Computed values

Calculations on Sr3Ca3SnS8 (R-3m) (+1.5% uniaxial strain along [11-20]) with PET-OMAD-S (machine-learned potential) yield a strain-induced change in total energy of 1.182 meV atom⁻¹ and a uniaxial tensile stress (negative in compression) of 0.974 GPa.

Calculations on CdPb3S3Se (#47) with PBEsol yield a lowest ω_opt(Γ) (< 0 if imaginary) of 23.38 1/cm.

Calculations on the Ba-Ca-Ga compound BaCaGa (#107) with PBEsol+SOC (remark: doubtful: it includes the strain energy of another functional's geometry) yield a formation energy per atom of -0.3 eV atom⁻¹.

With BEEF-vdW, we obtain for the Pt-Ag-Au compound Pt8AgAu (#10) a formation energy per atom of 0.0 eV atom⁻¹.

Calculations on YTaO4 (yttrium tantalum oxide) (#12) with r2SCAN+D3(BJ)-ATM yield a formation energy per atom of -3.5 eV atom⁻¹. As measured, YTaO4 (M' monoclinic, P2/c) has a formation enthalpy of -2067 kJ/mol (powder, 298 K, oxide melt solution calorimetry with literature oxide enthalpies).

With WC, we obtain for the Ti-Ru-Al compound Ti4Ru3Al (#47) a DOS within ~0.2 eV of EF of 0.492 states/eV per atom.

Calculations on ZnAlSbTe (#160) (+2% uniaxial strain along [1-100]) with PBEsol yield a volume of 29 Å³ per atom.

Calculations on chalcopyrite CuBSe2 (+3% uniaxial strain along [110]) with PET-MAD-S 1.6 (machine-learned potential) yield a volume of 17 Å³ per atom.

With r2SCAN, we obtain for HgN2 (mercury nitride) (#12) (remark: without LO-TO splitting) a top zone-centre optical mode of 2478 1/cm.

Calculations on ZrTiSi (zirconium titanium silicide) (#46) with rSCAN yield a DOS within ~0.2 eV of EF of 0.479 states/eV per atom.

Calculations on the Fe-Al compound FeAl (#74) (+1% biaxial strain in the (001) plane) with PET-OMat-S (machine-learned potential) yield a volume of 13 Å³ per atom. Experiment gives unstrained FeAl (Pm-3m) a volume of 12.32 Å³/atom (diffraction).

With r2SCAN, we obtain for MgBePb2As4 (magnesium beryllium lead arsenide) (#82) a formation energy per atom of -0.2 eV atom⁻¹.

Calculations on TaZr2Si3C6 (#156) with PBEsol yield a volume of 13 Å³ per atom.

With r2SCAN, we obtain for Hf3Bi2 (R-3m) a volume of 25 Å³ per atom.

Calculations on the Ba-Zn-Al compound Ba2ZnAl (#123) with HSE06 yield a bulk modulus B0 of 22 GPa.

With OFR2, we obtain for the Ni-Au-Ag compound NiAuAg2 (#160) (remark: doubtful) a total magnetic moment per atom of 0.1 μB/atom.

Calculations on BaMgS2 (barium magnesium sulfide) (#59) with PBEsol yield a low-frequency dielectric constant of 14.

With PET-OMat-S (machine-learned potential), we obtain for B19 WIr (#51) (+0.8% biaxial strain in the (001) plane) a strain-induced change in total energy of 3.784 meV atom⁻¹ and a ⟨σ∥⟩ (tension positive) of 5.010 GPa.

With SCAN, we obtain for Hg4SSe2Te (#10) (remark: doubtful: it includes the strain energy of another functional's geometry) a formation energy per atom of 0.0 eV atom⁻¹.

With LDA, we obtain for YTl2BiSeS3 (#6) (remark: doubtful: it includes the strain energy of another functional's geometry) a formation energy per atom of -1.0 eV atom⁻¹.

With HSE06, we obtain for In4BAs5 (#82) a formation energy per atom of -0.2 eV atom⁻¹.

With PBEsol, we obtain for the Ca-La-Ag compound CaLaAg4 (#44) (remark: without LO-TO splitting) a top zone-centre optical mode of 175 1/cm.

Calculations on the Pt-Tl compound Pt3Tl (#221) with r2SCAN yield a formation energy per atom of -0.1 eV atom⁻¹.

Calculations on Cs5AuI4 (cesium gold iodide) (#139) with TASK yield a directionally averaged hole effective mass (harmonic mean) of 2.104 m₀.

Calculations on the Mg-Ni-Ag compound MgNi3Ag2 (#164) with MS0 yield a DOS within ~0.2 eV of EF of 0.645 states/eV per atom.

With r2SCAN+D3(BJ)-ATM, we obtain for Bi3SbSe2Te4 (#160) (+1.5% uniaxial strain along [1-100], other dimensions held) a theoretical minimum vertical band gap of 0.702 eV.

Calculations on MnRu2Bi (Fm-3m) with SevenNet-0 (machine-learned potential) yield a polycrystalline longitudinal elastic wave velocity vl of 4.340 km/s, a transverse elastic wave velocity in the polycrystal of 1.577 km/s and a Debye characteristic temperature from elastic data of 210.7 K.

Calculations on MgZnS2 (magnesium zinc sulfide) (#115) (-1% biaxial strain in the (001) plane) with PBEsol yield a lowest ω_opt(Γ) (< 0 if imaginary) of 97.46 1/cm, a relative permittivity εr (electronic contribution, averaged over directions) of 5.053, a directionally averaged long-wavelength refractive index of 2.248 and an optical birefringence (extraordinary minus ordinary) of -0.023.

With PBEsol, we obtain for Zn3SiGe2P6 (#5) (remark: without LO-TO splitting) a top zone-centre optical mode of 468 1/cm.

With r2SCAN+SOC, we obtain for Zr4CN3 (#166) (+1.5% shear strain between [0001] and [1-100]) a theoretical bandgap of 0.0 eV.

With HSE06, we obtain for Cu2NiPt (P4/mmm) (remark: doubtful: the average over energy may be far from the value at the Fermi level itself, and can even change the other way) a DOS within ~0.2 eV of EF of 0.390 states/eV per atom.

With r2SCAN, we obtain for A15 Nb3Sb (at 4 GPa) (remark: without LO-TO splitting) a top zone-centre optical mode of 254 1/cm. Experimentally, Nb3Sb (Pm-3n) at ambient pressure has a highest zone-centre phonon of 257 cm⁻¹ (single crystal, 283 K, Raman scattering).